Simulation summary

Crystal & Symmetry & experiment & Method & Result \\
\hline
LiAt & Fm-3m & - & r²SCAN+rVV10 & atomic volume 29.3 Å3/atom \\
matlockite-type BiOI & - & volume 24.34 Å³/atom (295 K, diffraction) & r²SCAN+rVV10 & atomic volume 24.5 Å3/atom \\
LiZnSb & F-43m & - & r2SCAN meta-GGA & thermal pressure coefficient at room temperature (r2SCAN) 2.48 MPa/K; abs(mean α$_L$) (r2SCAN, 300 K) 18.0 ×10⁻⁶ K⁻¹ \\
NiAs-type NiBi & P6$_3$/mmc & - & DFT (PBE) & density ρ 11.18 g/cm3; formation energy with respect to competing phases 14 meV/atom; atomisation energy per atom 3.66 eV atom⁻¹; density of states at the Fermi energy 0.69 per eV per atom \\